perovskite KZnF₃ [Pm3̄m, cubic] was studied in PBEsol (remark: without LO-TO splitting), where its highest phonon wavenumber at q = 0 (without LO–TO splitting) equals 423 cm^-1. When KZnF3 (Pm-3m) is measured, the highest zone-centre phonon is 408 cm⁻¹ (at room temperature, by infrared reflectivity, on a single crystal).
Al₂NP [P4̄m2, tetragonal] was studied in PBEsol, where its elastic tensor component C33 equals 160.9 GPa, its elastic tensor component C44 equals 84.03 GPa, its polycrystalline Poisson's ratio ν (Hill average) equals 0.294, its empirically predicted hardness HV equals 8.964 GPa, its isotropic aggregate VP equals 8.556 km/s and its transverse elastic wave velocity in the polycrystal equals 4.618 km/s.
Within PBEsol, K₂Te [Fm3̄m, cubic] (+2% (001) biaxial strain) is found to have an isotropic aggregate VP of 2.950 km/s, a transverse elastic wave velocity in the polycrystal of 1.644 km/s and an elastic Debye temperature θD of 153.2 K.
Within GLLB-SC, antifluorite Na₂S [Fm3̄m, cubic] (+3% (110) biaxial strain) is found to have a computed lowest direct bandgap of 5.384 eV.